HSE06+D3 gives (S12)(CO2) (R-3m) a computed bandgap of 3.5 eV.
Measurements on MgB4 (Pnma) find a volume of 9.04 Å³/atom (diffraction). HSE06 hybrid DFT predicts that MgB4 (Pnma) has a volume per atom of 9 Å^3/atom.
r2SCAN meta-GGA predicts that InGeSbTe4 (Pnma) has a formation energy from the elements of -0.2 eV/atom.
r2SCAN+U gives Pb8Ti8O23 (Pm) a volume per atom of 13 Å^3/atom.